Formula & Symmetry & Case & Method & Remark & Result & measured \\
\hline
Ga2AlN3 & P63mc & -3% biaxial strain in the (10-10) plane, other dimensions held & MACE-MPA-0 (machine-learned potential) & - & ΔE vs. the undeformed cell 27.02 meV per atom; mean in-plane stress σ$_∥$ (positive = tensile) -13.43 GPa & - \\
Nb1 O6 Sb1 Ti1 & P-1, no. 2 & +1% biaxial strain parallel to (001) & GLLB-SC & doubtful & average electron effective mass 2.72 m0 & - \\
cotunnite (PbCl$_2$) & - & +2.4% biaxial strain parallel to (010) & PBEsol & - & ΔE vs. the undeformed cell 2.713 meV per atom; mean in-plane stress σ$_∥$ (positive = tensile) 0.754 GPa & - \\
ordered In$_{0.8}$Ga$_{0.2}$P & R3m, no. 160 & - & LDA & doubtful: the gap is so narrow that the bands may be inverted & average electron effective mass 0.04 m0 & - \\
S4 Se2 Zr3 & P-3m1, no. 164 & - & rVV10 & - & formation energy -1.57 eV/atom & - \\
trigonal Te & P3$_1$21, no. 152 & - & PBEsol+D3 & - & V/N 31.6 Å3/atom & volume = 33.77 Å³/atom (diffraction) \\
O2 Pb1 Sn1 Te1 & I4mm, no. 107 & - & r2SCAN & doubtful: it includes the strain energy of another functional's geometry & formation energy -0.96 eV/atom & - \\
F8 Ni2 Y1 & I-42m, no. 121 & - & PBE+U & - & unit-cell parameter a 4.856 Å; lattice parameter c 11.27 Å & - \\
ordered ZnSe$_{0.5}$Te$_{0.5}$ & P3m1, no. 156 & +2% biaxial strain parallel to (0001) & PET-OMat-S+D3(BJ) (machine-learned potential) & without LO-TO splitting & highest-frequency Γ mode without LO–TO splitting 208 cm^-1 & - \\
TiTaNbC3 & Pm & +3% shear strain between [001] and [100] & r2SCAN & - & average distance from each atom to its closest neighbor 2.191 Å; shortest Ti nearest-neighbour distance 2.176 Å; maximum first-shell bond length around titanium 2.258 Å & - \\
3C-BaRuO$_3$ & - & uniaxial strain ε = +1% along [111] & SevenNet-0 (machine-learned potential) & - & V/N 13.5 Å3/atom & unstrained BaRuO3 (R-3m): volume = 13.78 Å³/atom (diffraction) \\
Be1 K1 N1 & Cmce, no. 64 & - & r²SCAN+D4 & - & V/N 13.4 Å3/atom & - \\
YAlO3 & R-3c & -3.6% uniaxial strain along [0001] & PBE & - & V/N 10.2 Å3/atom & unstrained YAlO3 (P63/mmc): volume = 12.34 Å³/atom (diffraction) \\
C1 Si5 Sn2 & Cmm2, no. 35 & - & PET-OMat-S (machine-learned potential) & - & isotropic shear modulus μ (Hill approximation) 43.49 GPa; E$_{VRH}$ 110.7 GPa & - \\
rock salt SrO & - & - & HSE06@PBE & - & calculated energy gap 5.00 eV & band gap = 5.8 eV \\
As1 B1 Ga2 Sb2 & Imm2, no. 44 & - & PET-OMat-S (machine-learned potential) & - & Debye temperature from elastic constants 290.3 K & - \\
Na2Sb2TeSe3 & Pm & - & PBEsol & doubtful & orientationally averaged electronic relative permittivity ε$_r$,∞ 13.44; static refractive index n(0) averaged over directions 3.667 & - \\
As3 La1 Sb2 & P-6m2, no. 187 & +1.5% biaxial strain parallel to (10-10) & PBE & doubtful & average DOS within approximately ±0.2 eV of the Fermi level 0.337 states/eV per atom & - \\
Al1 Ga2 Sb3 & Imm2, no. 44 & - & GW (G0W0@PBE) & - & calculated energy gap 0.88 eV & - \\
ordered In$_{0.5}$Al$_{0.25}$Ga$_{0.25}$As & P3m1, no. 156 & P = 1.5 GPa & HSE06 & - & calculated direct gap E$_g$,dir 0.952 eV & - \\
Al1 Tc2 & I4/mmm, no. 139 & - & PBEsol & - & V/N 13.8 Å3/atom & - \\
ordered Mg$_{0.5}$Zn$_{0.5}$SiO$_3$ & R3, no. 146 & - & PW91 & doubtful: it includes the strain energy of another functional's geometry & formation energy -2.51 eV/atom & - \\
Rb4SnPtBr12 & P-3m1 & - & PBEsol & - & formation energy -1.24 eV/atom & - \\
chalcopyrite CuGaS$_2$ & - & initial space group Cc & PBE & without LO-TO splitting & highest-frequency Γ mode without LO–TO splitting 337 cm^-1 & highest zone-centre phonon = 372 cm⁻¹ (chalcopyrite, Raman spectroscopy) \\